Task: estimate the DFT-r2SCAN result for monoclinic Au2Pt (space group C2/m, no. 12).
Answer: atomic volume 17 A^3/atom

Task: estimate the vdW-DF-C09 result for trigonal Zn2MgO3 (space group P3m1, no. 156) (under 5 GPa).
Answer: atomic volume 12 A^3/atom

Task: estimate the r2SCAN+rVV10 result for hexagonal GeSiC2 (space group P-6m2, no. 187) (-1% [11-20] uniaxial strain).
Answer: atomic volume 15 A^3/atom

Task: estimate the PET-OMat-S (machine-learned potential) result for RbMgTlF4 (space group I4mm).
Answer: atomic volume 17 A^3/atom

Task: estimate the DFT-PBEsol result for trigonal calcium nitride (space group P-3m1, no. 164) (+2.4% equibiaxial strain in (10-10)).
Answer: atomic volume 17 A^3/atom

Task: estimate the HSE12s result for Pt2Mo-type Ni2V (space group Immm, no. 71).
Answer: atomic volume 11 A^3/atom
Measurements on it find a volume of 11.57 Å³/atom (diffraction).

Task: estimate the B3LYP result for monoclinic AlGa4As2Sb3 (space group Cm, no. 8).
Answer: atomic volume 28 A^3/atom

Task: estimate the SevenNet-l3i5 (machine-learned potential) result for cubic BaPbO3 (space group Pm-3m).
Answer: atomic volume 17 A^3/atom
Experimentally, BaPbO3 (C2/m) has a volume of 15.47 Å³/atom (diffraction).

Q: What does SCAN+rVV10 give for rhombohedral HfSH2 (space group R-3m, no. 166)?
A: The atomic volume is 12 A^3/atom.

Task: estimate the OFR2 result for CaRh2TlPb (space group I4mm) (at 5 GPa).
Answer: atomic volume 21 A^3/atom

Q: What does r2SCAN+SOC give for rhombohedral WNb2C2 (space group R3m, no. 160)?
A: The atomic volume is 12 A^3/atom.

Q: What does SevenNet-l3i5 (machine-learned potential) give for tetragonal YLiS2 (space group I4_1/amd, no. 141) (-1.6% equibiaxial strain in (001))?
A: The atomic volume is 20 A^3/atom.